crystal; symmetry; case; method; remark; result; experiment
ZrTaW2N4; #166; -; PET-OMAD-S (machine-learned potential); -; volume per atom 10.5 Å³/atom; -
Ga2SeTe2; #160; -; rev-vdW-DF2; -; mean density of states in a window of roughly ±0.2 eV centred on EF 0.423 states/eV per atom; -
Sc2GaBN4; #44; -; GGA-PBEsol; -; mean density of states in a window of roughly ±0.4 eV centred on EF 0.114 states/eV per atom; -
TiO2-II; Pbcn; +1% uniaxial strain along [001], other dimensions held; LDA; -; "reciprocal of the direction-averaged inverse hole effective mass 1.373 m₀; E_strained − E_unstrained 1.016 meV per atom; stress along the uniaxial loading direction (positive for tension) 3.872 GPa"; unstrained TiO2 (anatase, I41/amd): hole mass = 0.8 m_e (298 K)
CdZnO2; #129; on the lattice of SnZnO2; rev-vdW-DF2; -; "nearest-neighbor distance averaged over all atoms 2.083 Å; mean Cd-site bond distance (CN = 4) 2.171 Å"; -
B2 RuSc; Pm-3m; -; r²SCAN; -; calculated band gap 0.00 eV; -
YLuSi2O7; #12; -; HSE06@PBE; -; calculated band gap 6.63 eV; -
ferroelectric lithium niobate; -; -3% uniaxial strain along [1-100]; GGA-PBEsol; without LO-TO splitting; highest phonon wavenumber at q = 0 (without LO–TO splitting) 880 1/cm; unstrained LiNbO3 (R-3): highest zone-centre phonon = 738 cm⁻¹ (powder, Raman scattering)
Pt3Al; Pm-3m; on the lattice of Pt3Ga; GGA-PBEsol; -; "mean density of states in a window of roughly ±0.2 eV centred on EF 0.669 states/eV per atom; mean Fermi speed 3.823 10⁵ m/s"; -
Pd5CaSe; #123; -; r²SCAN; without LO-TO splitting; highest phonon wavenumber at q = 0 (without LO–TO splitting) 229 1/cm; -
Li2MnV3O8; #160; at 2 GPa; SevenNet-l3i5 (machine-learned potential); -; volume per atom 10.7 Å³/atom; -
chromium(III) chloride (CrCl3); -; two-dimensional crystal, +3% biaxial strain in its plane; GGA-PBEsol; -; EA 4.98 eV; -
Ge2Sn3O10; Cmmm; -; HSE; -; calculated band gap 2.45 eV; -
SrZrPt4; F-43m; +1.5% biaxial strain in the (110) plane; AM05; -; mean density of states in a window of roughly ±0.2 eV centred on EF 0.499 states/eV per atom; -
In2GaSe2S2; #156; -; LDA; -; mean density of states in a window of roughly ±0.2 eV centred on EF 0.428 states/eV per atom; -
Hf2Cd; #139; -; GGA-PBE; -; lowest zone-center optical phonon frequency (negative if imaginary) 83.60 1/cm; -
Cu7Zn; P2/m; -; r²SCAN; doubtful: it includes the strain energy of another functional's geometry; E_f -0.03 eV atom⁻¹; -
HfTaCSi; #160; -; GGA-PBE; -; "mean density of states in a window of roughly ±0.2 eV centred on EF 0.615 states/eV per atom; mean Fermi speed 4.187 10⁵ m/s"; -
Rb2ClBr; P4/mmm; -; PET-OMAD-S (machine-learned potential); -; E_f -1.87 eV atom⁻¹; -
Nb6AlSb; #200; +1.5% uniaxial strain along [111]; LDA+SOC; -; mean density of states in a window of roughly ±0.2 eV centred on EF 1.357 states/eV per atom; -
L21 Ni2CuSn; -; -; LDA; -; "electronic DOS g(EF) 0.561 states/eV per atom; mean Fermi speed 6.124 10⁵ m/s"; -
Ni2In-type dicobalt germanide; -; -; r²SCAN; -; mean density of states in a window of roughly ±0.2 eV centred on EF 0.893 states/eV per atom; -
MgCdZnSe3; #156; -; GGA-PBEsol; -; E_f -0.79 eV atom⁻¹; -
Ti3GeO8; #8; -; GGA-PBE; -; "lattice parameter a 12.14 Å; b-axis lattice constant 3.734 Å; lattice parameter c 6.582 Å; theoretical density 4.001 g/cc; nearest-neighbor distance averaged over all atoms 1.852 Å; angle between the a and c axes of the conventional cell 106.7 deg"; -
NaBa2Mn3O6; #69; -; PBE+U; -; volume per atom 15.3 Å³/atom; -
ScGaB2N4; #111; -; GGA-PBE; -; reciprocal of the direction-averaged inverse hole effective mass 1.242 m₀; -
B6N5P; R32; -; GFN1-xTB (tight binding); -; electron effective mass 1.45 m₀; -
rock salt zinc sulfide; #225; -; PET-OMat-S (machine-learned potential); -; ΔE relative to R3m (form 1) 321.4 meV per atom; -
NbWReS6; -; two-dimensional crystal, -1% uniaxial strain in its plane, at right angles to a shortest lattice vector; GGA-PBE; -; "lattice parameter a 3.216 Å; b-axis lattice constant 16.48 Å; nearest-neighbor distance averaged over all atoms 2.407 Å; z_max − z_min of the atomic positions 3.219 Å; shortest center-to-vertex distance in the Nb coordination polyhedron 2.448 Å; longest center-to-vertex distance in the Nb coordination polyhedron 2.462 Å"; -
InGa2Al3N6; #156; -3% uniaxial strain along [0001]; GGA-PBEsol; -; "lattice parameter a 3.222 Å; lattice parameter c 15.18 Å; theoretical density 5.099 g/cc; nearest-neighbor distance averaged over all atoms 1.910 Å; shortest center-to-vertex distance in the N coordination polyhedron 1.856 Å; longest center-to-vertex distance in the N coordination polyhedron 2.151 Å"; -
CuSb2Au; Cmmm; on the lattice of AgSb2Au; LDA (VWN); -; "mean density of states in a window of roughly ±0.2 eV centred on EF 0.407 states/eV per atom; mean Fermi speed 11.52 10⁵ m/s"; -
Th2BiN2; #139; -; PET-OMat-S (machine-learned potential); -; incompressibility 67 GPa; -